Computed values

* TaRuN2 (P321, #150): PET-OMAD-S (machine-learned potential) atomic volume 10.9 Å³/atom
* CuAlS2 (C2, #5): HSE06 (remark: doubtful: it includes the strain energy of another functional's geometry) formation energy per atom -0.83 eV/atom
* Li2PbGeS3Se (Cm), +2% biaxial strain in the (010) plane: TASK theoretical Eg^dir 3.207 eV
* BaCd2Sb (P4mm, #99): AM05 formation energy per atom -0.35 eV/atom
* AgMn2GaSe4 (I-42m): PBEsol (remark: not the ground state) softest optical mode frequency at q = 0 (negative if unstable) 35.85 cm^-1
* CsK2Sb (Fm-3m, #225), -3% biaxial strain in (001), no Poisson relaxation: AM05 theoretical bandgap 1.16 eV [experiment: unstrained CsK2Sb (Fm-3m): band gap = 1.0 eV]
* Ba4Zn2Bi3P (Cm): PBEsol (remark: without LO-TO splitting) ω_max(Γ) 244 cm^-1
* GaAlTe3 (Cmc21, #36): HSE06+D3(BJ) conduction-band effective mass 0.38 m0
* CoPt2Ni (P2/m, #10), +2.4% biaxial strain in (001), no Poisson relaxation: LDA electronic DOS in a window of about ±0.2 eV centered on the Fermi energy 1.363 states/eV per atom, average Fermi velocity 2.810 10⁵ m/s, spin polarisation of the electronic states near the Fermi level -67.28 %, largest atomic spin magnetic moment 1.846 μ_B, total energy per atom referenced to zero strain 26.97 meV/atom, mean biaxial stress (tension positive) 13.24 GPa
* Ta2CuAs4 (P-4m2, #115): PBEsol elastic constant C33 157.0 GPa, elastic constant C44 34.52 GPa, Poisson's ratio (Voigt–Reuss–Hill average) 0.366, longitudinal acoustic velocity (polycrystalline average) 4.261 km/s, polycrystalline transverse sound velocity 1.957 km/s, ΘD (elastic) 255.4 K
* TeO3 (Pnna, #52): WC E − E(R-3c) 18.29 meV/atom
* MnSi (Pm-3m, #221): r2SCAN atomic volume 10.6 Å³/atom [experiment: MnSi (P213): volume = 11.82 Å³/atom (diffraction)]
* ZnBeSe2 (I-42d), +4.5% shear strain between [110] and [001]: r2SCAN low-frequency dielectric constant 8.7
* white tin (Sn), -0.5% [001] uniaxial strain: PET-MAD-S 1.6 (machine-learned potential) softest optical mode frequency at q = 0 (negative if unstable) 40.07 cm^-1
* Bi2ScAlO6 (R3, #146), under biaxial strain of +1.5% in the (0001) plane: LDA theoretical bandgap 2.88 eV
* Ni3Sb (P63/mmc, #194): PBEsol ab-plane electron-phonon resistivity at room temperature 24.57 μΩ-cm, phonon resistivity ρph parallel to c at room temperature 10.27 μΩ-cm, EPC constant λ 0.236, electron mean free path λ (300 K) 6.430 nm
* Mg3TiAg4 (P4/mmm, #123): r2SCAN electronic DOS in a window of about ±0.2 eV centered on the Fermi energy 0.571 states/eV per atom
* CoIr3Sb4S4 (R3, #146): r²SCAN+rVV10 formation energy per atom -0.58 eV/atom
* Mg2LaHgP3 (P63/mmc): CAM-B3LYP theoretical Eg^dir 2.936 eV
* CuSnBi (F-43m, #216): LDA atomic volume 23.2 Å³/atom
* β-CoGa, +2% [001] uniaxial strain: LDA total energy per atom referenced to zero strain 0.766 meV/atom, axial stress under uniaxial loading (tensile positive) 1.316 GPa
* LaMg2Ag4 (I4/mmm, #139): vdW-DF2 formation energy per atom -0.34 eV/atom
* baddeleyite-type NbNO (P21/c): PET-OMAD-S (machine-learned potential) Hill shear modulus 117.7 GPa, Young's modulus (Voigt–Reuss–Hill average) 306.0 GPa, Poisson's ratio (Voigt–Reuss–Hill average) 0.300, longitudinal acoustic velocity (polycrystalline average) 8.005 km/s, polycrystalline transverse sound velocity 4.278 km/s, ΘD (elastic) 648.0 K
* Cu3PS4 (Pmn21), +1.6% biaxial strain in the (001) plane, other dimensions held: r2SCAN (remark: doubtful) average high-frequency dielectric constant 8.623, orientationally averaged refractive index in the long-wavelength limit 2.936